Calculated properties

[DFT (r2SCAN)] HP2-SiS2: lattice constant a = 7.388 angstrom, lattice constant b = 7.524 angstrom, lattice parameter c = 15.08 angstrom, conventional unit cell angle β = 101.9 degrees
[r2SCAN+D3(BJ)] ordered CuS0.5Te0.5 (space group P4mm, No. 99): lattice constant a = 3.704 angstrom, lattice parameter c = 5.564 angstrom
[DFT (r2SCAN)] Pd7Cu4Ga (space group P-3m1, No. 164), silver substituting for palladium (next to 6 Cu and 8 Pd), sublattice concentration 1/21: lattice constant a = 4.270 angstrom, lattice parameter c = 10.47 angstrom, ⟨d⟩ from the doped site to its 14 NNs = 2.801 angstrom, relative change in mean atomic volume = 0.406 %
[hybrid DFT (HSE06)] NaAuI4O12 (space group P1, No. 1), molybdenum substituting for iodine (site 2 of 4), sublattice concentration 1/8: lattice constant a = 5.704 angstrom, lattice constant b = 7.927 angstrom, lattice parameter c = 7.958 angstrom, ⟨d⟩ from the doped site to its 3 NNs = 1.730 angstrom, relative change in mean atomic volume = 3.533 %
[DFT (r2SCAN)] BaPtBi3 (space group P1, No. 1), lanthanum substituting for barium, sublattice concentration 1/6: lattice constant a = 6.659 angstrom, lattice constant b = 6.617 angstrom, lattice parameter c = 7.093 angstrom, ⟨d⟩ from the doped site to its 16 NNs = 3.784 angstrom, relative change in mean atomic volume = -0.532 %
[DFT (r2SCAN)] WTe2, ultrathin sheet: lattice constant a = 3.561 angstrom, mean NN distance = 2.729 angstrom, thickness excluding van der Waals radii = 3.588 angstrom, average bond length from W to its 6 closest atoms = 2.729 angstrom
[DFT (r2SCAN)] ordered Hf0.75Ti0.25C (space group C2/m, No. 12), magnesium substituting for titanium, sublattice concentration 1/6: lattice constant a = 5.622 angstrom, lattice constant b = 3.245 angstrom, lattice parameter c = 21.14 angstrom, ⟨d⟩ from the doped site to its 6 NNs = 2.328 angstrom, relative change in mean atomic volume = 0.691 %
[DFT (r2SCAN)] mullite-type Bi2Al4O9, cadmium substituting for aluminum (6-fold site), sublattice concentration 1/8: lattice constant a = 7.805 angstrom, lattice constant b = 8.303 angstrom, lattice parameter c = 5.813 angstrom, ⟨d⟩ from the doped site to its 6 NNs = 2.179 angstrom, relative change in mean atomic volume = 5.155 %
[DFT (r2SCAN)] In6GaP3As4 (space group R3m), Ge substituting for In (site 3 of 6), 16.7% Ge: lattice constant a = 4.222 angstrom, lattice parameter c = 70.59 angstrom, ⟨d⟩ from the doped site to its 4 NNs = 2.455 angstrom, relative change in mean atomic volume = -2.042 %
[DFT (r2SCAN)] Cd6S5Se (space group P1): lattice constant a = 5.920 angstrom, lattice constant b = 7.249 angstrom, lattice parameter c = 8.371 angstrom
[DFT (r2SCAN)] AuCu2Sn3 (space group P-3m1, No. 164): lattice constant a = 4.212 angstrom, lattice parameter c = 15.61 angstrom
[DFT (r2SCAN)] Sr2Mg6Sn3 (space group P31m): lattice constant a = 8.683 angstrom, lattice parameter c = 4.753 angstrom
[DFT (r2SCAN)] AuAg2In (space group I-4m2, No. 119): lattice constant a = 4.264 angstrom, lattice parameter c = 8.070 angstrom, density = 11.94 g/cc, mean NN distance = 2.935 angstrom, shortest nearest-neighbor distance = 2.935 angstrom
[DFT (r2SCAN)] MnFe (space group P-6m2, No. 187): lattice constant a = 2.447 angstrom, lattice parameter c = 3.897 angstrom
[DFT (r2SCAN)] K2RuF6 (space group P-3m1, No. 164): lattice constant a = 5.734 angstrom, lattice parameter c = 4.603 angstrom
[DFT (r2SCAN)] tetragonal Fe2B, oxygen substituting for boron, with 25% oxygen: lattice constant a = 5.100 angstrom, lattice parameter c = 4.396 angstrom, ⟨d⟩ from the doped site to its 10 NNs = 2.221 angstrom, relative change in mean atomic volume = 4.241 %
[hybrid DFT (HSE06)] RbBrF6 (space group R-3m, No. 166): lattice constant a = 7.861 angstrom, lattice parameter c = 7.779 angstrom, density = 3.343 g/cc, mean NN distance = 2.010 angstrom, shortest nearest-neighbor distance = 1.863 angstrom
[r2SCAN+rVV10] Ge2O3 (space group R-3): lattice constant a = 4.844 angstrom, lattice parameter c = 19.46 angstrom, density = 4.869 g/cc, mean NN distance = 1.904 angstrom, average interlayer spacing = 6.487 angstrom
[DFT (r2SCAN)] AgSnAsTe3 (space group P21/m, No. 11), indium substituting for tin, sublattice concentration 1/4: lattice constant a = 8.700 angstrom, lattice constant b = 4.150 angstrom, lattice parameter c = 9.939 angstrom, ⟨d⟩ from the doped site to its 10 NNs = 3.438 angstrom, relative change in mean atomic volume = -0.961 %
[hybrid DFT (HSE06)] LiNbO3-type LiTaO3, phosphorus substituting for oxygen, sublattice concentration 1/24: lattice constant a = 5.214 angstrom, lattice parameter c = 13.93 angstrom, ⟨d⟩ from the doped site to its 4 NNs = 2.427 angstrom, relative change in mean atomic volume = 4.263 %
[DFT (r2SCAN)] CaAg2TeSe4 (space group Imma): lattice constant a = 8.059 angstrom, lattice constant b = 8.169 angstrom, lattice parameter c = 11.62 angstrom
[DFT (r2SCAN)] CeRu2P2 (space group I4/mmm, No. 139): lattice constant a = 4.054 angstrom, lattice parameter c = 9.749 angstrom, density = 8.378 g/cc, mean NN distance = 2.507 angstrom, shortest nearest-neighbor distance = 2.353 angstrom [observed: a = 4.042, c = 10.134 Å]
[DFT-PBEsol] CoPtNi2 (space group I4/mmm, No. 139): lattice constant a = 3.604 angstrom, lattice parameter c = 7.209 angstrom, density = 13.18 g/cc, mean NN distance = 2.548 angstrom, shortest nearest-neighbor distance = 2.548 angstrom
[DFT (r2SCAN)] AgHg2GaSe4 (space group I-42m, No. 121): lattice constant a = 6.096 angstrom, lattice parameter c = 11.72 angstrom, density = 6.823 g/cc, mean NN distance = 2.518 angstrom, average bond length from Se to its 4 closest atoms = 2.610 angstrom
[DFT (r2SCAN)] Cu2CdSiSe4 (space group I-42m, No. 121), antimony substituting for selenium, sublattice concentration 1/16: lattice constant a = 5.753 angstrom, lattice parameter c = 11.01 angstrom, ⟨d⟩ from the doped site to its 4 NNs = 2.571 angstrom, relative change in mean atomic volume = 1.548 %
[DFT (r2SCAN)] HfRhCuZn (space group F-43m, No. 216), niobium substituting for hafnium, sublattice concentration 1/8: lattice constant a = 6.201 angstrom, ⟨d⟩ from the doped site to its 8 NNs = 2.637 angstrom, relative change in mean atomic volume = -0.556 %
[DFT (r2SCAN)] Co2AlSi2 (space group P-3m1, No. 164), antimony substituting for cobalt, sublattice concentration 1/12: lattice constant a = 3.981 angstrom, lattice parameter c = 4.630 angstrom, ⟨d⟩ from the doped site to its 11 NNs = 2.703 angstrom, relative change in mean atomic volume = 5.584 %
[DFT (r2SCAN)] La3B2N4 (space group Immm, No. 71), oxygen substituting for nitrogen, sublattice concentration 1/16: lattice constant a = 3.638 angstrom, lattice constant b = 6.411 angstrom, lattice parameter c = 10.98 angstrom, average nearest-neighbor distance at the doped site = 1.474 angstrom, relative change in mean atomic volume = -0.201 %
[DFT (r2SCAN)] Ni5As (space group C2/m, No. 12): lattice constant a = 5.039 angstrom, lattice constant b = 6.956 angstrom, lattice parameter c = 7.576 angstrom, density = 9.254 g/cc, mean NN distance = 2.325 angstrom, conventional unit cell angle β = 95.32 degrees
[DFT (r2SCAN)] LiCu3TiTe4 (space group P-43m, No. 215), bismuth substituting for tellurium, sublattice concentration 1/16: lattice constant a = 6.094 angstrom, ⟨d⟩ from the doped site to its 5 NNs = 2.690 angstrom, relative change in mean atomic volume = 0.355 %
[DFT (r2SCAN)] SrMgSi (space group Pnma, No. 62): lattice constant a = 7.820 angstrom, lattice constant b = 4.599 angstrom, lattice parameter c = 8.467 angstrom
[DFT (r2SCAN)] Hf2NbC3 (space group P-3m1, No. 164): lattice constant a = 3.240 angstrom, lattice parameter c = 7.945 angstrom, density = 11.17 g/cc, mean NN distance = 2.283 angstrom, shortest nearest-neighbor distance = 2.265 angstrom